Simulation summary

| Formula | Space group | Case | Theory | Remark | Result | experiment |
|---|---|---|---|---|---|---|
| ScTe | P6$_3$/mmc, hexagonal | - | revPBE | - | density of states within about 0.4 eV of the Fermi energy 0.646 states/eV per atom | - |
| In$_4$GaAs$_5$ | Imm2, orthorhombic | (100)-oriented surface, thickness t = 8.6 Å | DFT (PBE) | - | E$_{vac}$ − E$_{VBM}$ 4.9 eV | - |
| In$_5$GaSe$_4$S$_2$ | Cm, monoclinic | 2D form, layer number N = 1 | PET-OMat-S+D3(BJ) (machine-learned potential) | - | cleavage energy E$_{cl}$ 0.3 J m-2 | - |
| β-WP$_2$ | - | (010)-oriented surface, thickness t = 16.7 Å | PET-OMAD-S (machine-learned potential) | - | γ$_{surf}$ 1.4 J m-2 | - |
| HfTiO$_4$ | P2/c, monoclinic | (001)-oriented surface, thickness t = 10.1 Å | MACE-MPA-0 (machine-learned potential) | - | γ$_{surf}$ 1.1 J m-2 | - |
| BiSb3S2Te4 | P1 | neutral Te-on-S antisite (3-fold site), 30-atom cell, from the pure elements | DFT-LDA | - | energy of formation 0.3 eV | - |
| FeSi-type RuSi | - | point defect Ge$_{Si}$, substitution level 1/16 | WC | doubtful: it includes the strain energy of another functional's geometry | substitution energy E$_{sub}$ 0.9 eV | - |
| Mg$_2$GeO$_4$ | I$\bar{4}$2d, tetragonal | - | DFT (PBEsol) | - | K$_0$ 73 GPa | Mg2GeO4 (Pnma): bulk modulus = 124.6 GPa (powder, synchrotron XRD in a diamond-anvil cell) |